{"formula": "NaLu2NbO6", "sg": "R3", "xc": "BLYP", "theoretical lowest direct bandgap [eV]": 3.549}
{"formula": "D019 Fe₃Sn", "sg": "P6₃/mmc", "case": "-0.5% [11̄00] uniaxial strain", "xc": "r2SCAN meta-GGA", "net spin moment [μB/atom]": 1.99, "experiment": "Fe3Sn (P63/mmc): net moment 1.7 μB/atom (at 2 K, by SQUID magnetometry, on a single crystal)"}
{"formula": "KDyTe₂", "sg": "R3̄m", "xc": "PBEsol+SOC", "electronic DOS in a window of about ±0.2 eV centered on the Fermi energy [states/eV per atom]": 1.713, "largest local spin magnetic moment μ_spin [μ_B]": 4.580, "maximum magnitude of the site-projected orbital moment [μ_B]": 2.662}
{"formula": "HfSi4C5", "sg": "Cm", "xc": "DFT (PBEsol)", "crystal density [g/cm^3]": 5.182, "average nearest-neighbor distance ⟨d_NN⟩ [Å]": 1.763, "a [Å]": 9.911, "unit-cell parameter b [Å]": 2.977, "unit-cell parameter c [Å]": 8.210, "β angle of the conventional unit cell [°]": 111.8}
{"formula": "LiAgCl₂", "sg": "P4̄m2", "xc": "DFT (PBEsol)", "hole effective mass m_h* harmonically averaged over directions [m₀]": 1.558, "arithmetic mean of the Voigt and Reuss shear moduli [GPa]": 4.82, "Young's modulus (Voigt–Reuss–Hill average) [GPa]": 13.72, "single-crystal elastic constant C11 [GPa]": 36.85, "single-crystal elastic constant C12 [GPa]": 24.24}
{"formula": "ScZrTaO₆", "sg": "P4₂nm", "case": "ε_biax = +1.2% in the (001) plane", "xc": "DFT (PBEsol)", "strain-induced change in total energy [meV atom⁻¹]": 3.735, "direction-averaged in-plane stress σ_ip (positive for tension) [GPa]": 4.069}
{"formula": "LaZnSi", "sg": "P6̄m2", "xc": "r2SCAN meta-GGA", "min. optical phonon freq. at Γ (imag. as negative) [cm⁻¹]": 112.7}
{"formula": "In₂CN₂O₂", "sg": "P6₃/mmc", "xc": "r2SCAN meta-GGA", "crystal density [g/cm^3]": 5.735, "average nearest-neighbor distance ⟨d_NN⟩ [Å]": 1.732, "a [Å]": 3.495, "unit-cell parameter c [Å]": 16.52, "average distance from the In site to its 7 nearest neighbors [Å]": 2.298}
{"formula": "Ga₆Se₅S", "sg": "P3m1", "case": "P = 6 GPa", "xc": "GW (G0W0@HSE06)", "theoretical bandgap energy [eV]": 1.75}
{"formula": "PbMg₃SeTe₃", "sg": "P3m1", "xc": "AK13", "theoretical bandgap energy [eV]": 2.55}
{"formula": "YBiO₂F₂", "sg": "P4̄m2", "xc": "optB88-vdW", "formation energy from the elements [eV per atom]": -3.09}
{"formula": "PbRuTeO6", "sg": "P312", "case": "-2% biaxial strain in the (0001) plane", "xc": "r2SCAN meta-GGA", "average volume per atom [Å3/atom]": 14.0}
{"formula": "Nb₂GaC MAX phase", "sg": "P6₃/mmc", "case": "ε_biax = +0.75% in the (0001) plane", "xc": "HSE06 hybrid DFT", "remark": "without LO-TO splitting", "maximum zone-center phonon frequency (no LO-TO splitting) [cm⁻¹]": 656}
{"formula": "ordered Cd₀.₆Zn₀.₄Te", "sg": "R3m", "case": "+3% [112̄0] uniaxial strain", "xc": "r2SCAN meta-GGA", "average volume per atom [Å3/atom]": 32.9}
{"formula": "TaV2N3", "sg": "P31m", "xc": "PET-OMAD-S (machine-learned potential)", "incompressibility [GPa]": 226}
{"formula": "Ta₂V₃Ni", "sg": "R3̄m", "xc": "r2SCAN meta-GGA", "electron-phonon resistivity at 300 K [μΩ·cm]": 57.6}
{"formula": "tetragonal Cu₂HgI₄", "case": "+1.5% [001] uniaxial strain", "xc": "DFT-LDA", "average volume per atom [Å3/atom]": 31.3, "experiment": "unstrained Cu2HgI4 (I-42m): volume 32.45 Å³/atom (diffraction)"}
{"formula": "W4Nb3Mo", "sg": "Cm", "case": "-0.75% biaxial strain in the (001) plane", "xc": "r2SCAN meta-GGA", "remark": "without LO-TO splitting", "maximum zone-center phonon frequency (no LO-TO splitting) [cm⁻¹]": 286}
{"formula": "Pb2CuAuO4", "sg": "P4/mmm", "xc": "DFT (PBEsol)", "formation energy from the elements [eV per atom]": -0.65}
{"formula": "Al₄NAs₃", "sg": "Amm2", "case": "(010)-plane biaxial strain: +3%, cell clamped out of plane", "xc": "r2SCAN meta-GGA", "min. optical phonon freq. at Γ (imag. as negative) [cm⁻¹]": -165.6}
{"formula": "CuAlS2", "sg": "P-4m2", "xc": "PBEsol+D3", "formation energy from the elements [eV per atom]": -0.90}
{"formula": "ordered K₀.₂Na₀.₈F", "sg": "R3̄m", "xc": "r2SCAN meta-GGA", "formation energy from the elements [eV per atom]": -2.92}
{"formula": "K₂CN₂", "sg": "C2/m", "xc": "r2SCAN meta-GGA", "average high-frequency dielectric constant": 2.621, "n_avg (long-wavelength limit, mean over directions)": 1.619}
{"formula": "Ga₆N₂P₂BiSb", "sg": "P1", "xc": "PET-OMat-S (machine-learned potential)", "transverse elastic wave velocity in the polycrystal [km s⁻¹]": 2.639, "Debye temperature derived from elastic moduli [K]": 321.9}